Computed values

Formula  Symmetry  Case  observed  Theory  Remark  Calculated band-gap energy [eV]
VAu  P4/mmm, No. 123  -  -  DFT (PBE)  -  0.00
KTl3Cl4  Im-3m, No. 229  -  -  DD-RSH-CAM with spin-orbit coupling  -  2.97
CuAl3Te5  C2221, No. 20  -  -  hybrid DFT (HSE06)  -  1.60
LiPF6 (lithium hexafluorophosphate)  P312, No. 149  -  -  hybrid DFT (HSE06)  -  10.58
Al3BO6  Pmn21, No. 31  -  -  r2SCAN+U  -  6.60
Zr6AlSi  Pm-3, No. 200  -  -  DFT (r2SCAN)  -  0.00
SnTa2MoS6  P6322, No. 182  start: r²SCAN  -  GW (G0W0 from r2SCAN)  -  0.93
Rb2CuAuCl6  C2/m, No. 12  -  -  HSEsol  -  1.62
SrHg(CO3)2  P21/c, No. 14  -  -  an optimally tuned hybrid with spin-orbit coupling  -  6.48
TlSmTe2  R-3m, No. 166  -  -  hybrid DFT (HSE06)  4f levels left out  0.92
DyB3O6 (dysprosium metaborate)  R-3, No. 148  -  -  hybrid DFT (HSE06)  4f levels left out  6.94
Cu4Mn3ThO12  Im-3, No. 204  -  -  DFT (r2SCAN)  -  0.00
K4MgH6  R-3c, No. 167  -  -  DD-RSH-CAM  -  5.48
Rb2LiAlF6  P-3m1, No. 164  -  -  r2SCAN0  -  10.86
(BrCl)(ICl)  Aem2, No. 39  -  -  r2SCAN+D4  -  0.98
BaNi2Ru2B4  P-4, No. 81  -  -  DFT (PBE)  -  0.00
CsFePO4  Pnma, No. 62  -  -  r2SCAN+rVV10  -  0.91
cubic lanthanum trihydride  -  -  optical gap 1.87 eV  GW (G0W0 from r2SCAN)  -  0.70
SiB4O5N2  Imm2, No. 44  -  -  DFT (r2SCAN)  -  3.21
BaGeOS2  Ama2  -  BaGeOS2 (orthorhombic): band gap 4.43 eV  r2SCAN+rVV10  -  3.31
YbGaGe  P63/mmc, No. 194  -  -  DFT (r2SCAN)  -  0.00
Tl3TaS4  I-43m, No. 217  start: r²SCAN  band gap 2.6 eV  GW (G0W0 from r2SCAN)  -  3.62
Ba2CaWO6  Fm-3m  -  Ba2CaWO6 (I4/m): optical gap 3.6 eV (at room temperature, from the onset of optical absorption)  an optimally tuned hybrid with spin-orbit coupling  -  4.85
Na2ReBr6 (sodium hexabromorhenate)  Fm-3m, No. 225  -  -  r2SCAN+rVV10  -  1.44
Hf3Se2S4  C2/m  -  -  HSE06 with spin-orbit coupling  -  1.51
Ni2(PO4)Cl  I41/amd, No. 141  -  -  r2SCAN+U  -  2.92
ZnBe2N2  Amm2, No. 38  -  -  an optimally tuned hybrid with spin-orbit coupling  -  3.95
La2Re2O7  Fd-3m, No. 227  -  -  DFT (r2SCAN)  -  1.24
Sr2PdN2  Cmc21  -  -  HSEsol  -  1.74
Ag3AsS4  Pmn21  -  -  hybrid DFT (HSE06)  -  1.71
alpha-manganese(II) telluride  P63/mmc, No. 194  -  band gap 1.3 eV (NiAs type)  HSE06+D3  -  1.27
SbI (antimony monoiodide)  C2/m, No. 12  -  -  hybrid DFT (HSE06)  -  1.31